First-principles data

## MoSSe in Cm, +0.5% biaxial strain in the (100) plane
GFN1-xTB (tight binding) results
remark: doubtful: it relaxed to a cell whose proportions differ from the given one's by over 8%
theoretical energy gap: 0.74 eV
experimental value: MoSSe (P3m1): optical gap = 1.78 eV (film, 1 layer, 0 K, photoluminescence of the neutral exciton)

## rhombohedral CoNi4Si10 in R-3m, -2.25% uniaxial strain along [0001]
SCAN results
average DOS within approximately ±0.4 eV of the Fermi level: 0.203 states/eV per atom

## orthorhombic Cr3B4 in Immm, +1% biaxial strain in the (001) plane
DFT-PBE results
distance from chromium to the furthest atom in its first coordination sphere: 2.336 Å
relative change in the (001) interplanar spacing: -0.535 %

## B2 MgAu, -3% biaxial strain in the (111) plane
revPBE+D3(BJ) results
average DOS within approximately ±0.2 eV of the Fermi level: 0.272 states/eV per atom
mean magnitude of the group velocity on the Fermi surface: 13.53 10⁵ m/s
strain energy per atom: 21.91 meV atom⁻¹
mean in-plane stress (negative in compression): -7.225 GPa